{"formula": "RbAgC2", "sg": "P4/mmm", "xc": "DFT (LDA)", "bulk modulus [GPa]": 36}
{"formula": "Al1 Ni4 W1", "sg": "No. 216", "case": "on the lattice of WMn4Al", "xc": "DFT-PBEsol", "density of states within about 0.2 eV of the Fermi level [states/eV per atom]": 1.074, "spin polarisation near the Fermi level [%]": -1.08, "shear modulus (Hill average) [GPa]": 93.47, "Young's modulus (Hill average) [GPa]": 247.1, "elastic constant C11 [GPa]": 325.5, "elastic constant C12 [GPa]": 183.8}
{"formula": "HgSnBi2", "sg": "Pmmn", "xc": "DFT-r2SCAN", "density of states within about 0.2 eV of the Fermi level [states/eV per atom]": 0.457}
{"formula": "Ag1 F6 Rb1 Si1", "sg": "No. 149", "xc": "DFT-PBEsol", "remark": "without LO-TO splitting", "highest zone-center phonon frequency [cm-1]": 694}
{"formula": "delafossite AgScO2", "sg": "R-3m", "xc": "PBEsol+U", "volume [Å³/atom]": 14}
{"formula": "C1 O1 Sc1 Y1", "sg": "No. 186", "xc": "ωB97X", "onset of strong absorption (10 per μm) [eV]": 6.784, "reflectance at 589 nm [%]": 13.17, "refractive index at 589 nm": 2.139, "extinction coefficient at 589 nm": 0.000, "refractive index at 193 nm": 2.760, "extinction coefficient at 193 nm": 0.000}
{"formula": "MgSiO3 post-perovskite", "sg": "Cmcm", "case": "+2.4% uniaxial strain along [100], other dimensions held", "xc": "DFT (LDA)", "calculated smallest direct gap [eV]": 4.678, "experiment": "unstrained MgSiO3 (enstatite, Pbca): band gap = 8.8 eV (300 K, normal-incidence specular reflectance)"}
{"formula": "discandium carbide", "sg": "No. 164", "case": "-1.5% biaxial strain in the (0001) plane", "xc": "HSEsol", "density of states within about 0.2 eV of the Fermi level [states/eV per atom]": 0.516, "mean Fermi velocity [10⁵ m/s]": 2.728, "energy relative to the unstrained cell [meV/atom]": 6.767, "mean in-plane stress, positive in tension [GPa]": -4.301}
{"formula": "VMnIrAu", "sg": "Pmmm", "xc": "r²SCAN+rVV10", "remark": "doubtful", "net magnetic moment [μB/atom]": 0.5}
{"formula": "As2 S1 Te2", "sg": "No. 10", "xc": "PBEsol+D3(BJ)", "remark": "doubtful: the gap is so narrow that the bands may be inverted", "hole mass (harmonic mean over directions) [m_e]": 0.248}
{"formula": "Al1 Ga2 In2 Sb5", "sg": "No. 20", "case": "+1% biaxial strain in the (001) plane", "xc": "MGGAC", "calculated band gap [eV]": 1.3}
{"formula": "Cu2RhAl3", "sg": "P4/mmm", "xc": "WC", "density of states within about 0.2 eV of the Fermi level [states/eV per atom]": 0.349}
{"formula": "Ba3 O9 Y4", "sg": "No. 146", "case": "-1.2% biaxial strain in the (0001) plane", "xc": "DFT-r2SCAN", "calculated smallest direct gap [eV]": 4.042, "experiment": "unstrained Ba3 O9 Y4 (R3): band gap = 5.59 eV (powder, diffuse reflectance)"}
{"formula": "C10H6Tl2F4N4", "sg": "No. 12", "case": "at 2 GPa", "xc": "rVV10", "mean electron effective mass [m_e]": 1.55}
{"formula": "SrSiO3", "sg": "Pm-3m", "xc": "WC", "volume [Å³/atom]": 10, "experiment": "SrSiO3 (C2/c): volume = 14.87 Å³/atom (293 K, diffraction)"}
{"formula": "C3H9ClSi", "sg": "No. 11", "case": "+3% biaxial strain in the (100) plane", "xc": "HSE06+D3", "lattice constant a [Å]": 6.183, "lattice constant b [Å]": 7.850, "lattice constant c [Å]": 6.757, "density [g/cm³]": 1.101, "mean distance to the nearest neighbour [Å]": 1.218, "shortest distance from Cl to its first shell of neighbours [Å]": 2.099, "experiment": "C3H9ClSi (P21/m): a = 6.292, b = 7.735, c = 6.745 Å (single crystal, 157 K, single-crystal X-ray diffraction, on the paper's own axes)"}
{"formula": "I4 Mg1 V1", "sg": "No. 12", "case": "spins parallel", "xc": "HSE06+D3(BJ)", "largest spin moment on one atom [μB]": 2.694}
{"formula": "Al5 Ni6 Si1", "sg": "No. 65", "xc": "r²SCAN+rVV10", "formation energy [eV/atom]": -0.6}
{"formula": "Cd1 S1 Se1 Zn1", "sg": "No. 186", "case": "+2% biaxial strain in the (10-10) plane", "xc": "Stillinger-Weber (force field)", "energy relative to the unstrained cell [meV/atom]": 7.867, "mean in-plane stress, positive in tension [GPa]": 2.599}
{"formula": "Hf2 Mn1", "sg": "No. 139", "xc": "DFT-PBEsol", "density of states within about 0.2 eV of the Fermi level [states/eV per atom]": 1.438, "mean Fermi velocity [10⁵ m/s]": 2.508, "shear modulus (Hill average) [GPa]": 31.79, "Young's modulus (Hill average) [GPa]": 88.52, "elastic constant C11 [GPa]": 257.4, "elastic constant C12 [GPa]": 76.44}
{"formula": "Co3 Ir1 Ti2", "sg": "No. 166", "xc": "SCAN", "density of states within about 0.2 eV of the Fermi level [states/eV per atom]": 1.307}
{"formula": "Ba2 Bi1 Cu4 Sn3", "sg": "No. 115", "case": "+1% biaxial strain in the (100) plane", "xc": "PET-MAD-S 1.6 (machine-learned potential)", "energy relative to the unstrained cell [meV/atom]": 1.392, "mean in-plane stress, positive in tension [GPa]": 0.917}
{"formula": "PbCd2STe2", "sg": "Imm2", "case": "+1.5% biaxial strain in the (001) plane", "xc": "DFT-r2SCAN", "calculated smallest direct gap [eV]": 1.569}
{"formula": "Hg1 Mg3 S8 Zn4", "sg": "No. 156", "xc": "DFT-HSE06", "calculated band gap [eV]": 2.2}
{"formula": "tristrontium tungstate", "sg": "No. 12", "xc": "DFT-HSE06", "calculated band gap [eV]": 4.4}
{"formula": "C12H8AgN5O3", "sg": "No. 5", "case": "at 1 GPa", "xc": "HSE06+D3(BJ)", "calculated smallest direct gap [eV]": 3.199, "hole mass (harmonic mean over directions) [m_e]": 4.041}
{"formula": "HgPbF6", "sg": "P-3", "xc": "WC", "remark": "doubtful: it includes the strain energy of another functional's geometry", "formation energy [eV/atom]": -1.6}
{"formula": "Ca3 O8 P2", "sg": "No. 64", "xc": "PET-OMat-S (machine-learned potential)", "volume [Å³/atom]": 13, "experiment": "Ca3 O8 P2 (R-3m): volume = 11.42 Å³/atom (diffraction)"}
{"formula": "Cl1 H3 K2 Pd1", "sg": "No. 38", "xc": "SCAN", "remark": "doubtful", "mean electron effective mass [m_e]": 0.77}
{"formula": "Sr3Fe2O4F2", "sg": "I4/mmm", "xc": "PET-OMat-S (machine-learned potential)", "volume [Å³/atom]": 15}
{"formula": "Ag1 Al3 Ti2", "sg": "No. 194", "xc": "EAM (force field)", "remark": "doubtful: it relaxed to a cell whose proportions differ from the given one's by over 8%", "volume [Å³/atom]": 18}
{"formula": "Fe1 O6 Ru1 Sr2", "sg": "No. 12", "case": "-1% uniaxial strain along [100]", "xc": "PET-OMat-S (machine-learned potential)", "energy relative to the unstrained cell [meV/atom]": 0.754, "uniaxial stress, positive in tension [GPa]": -1.989}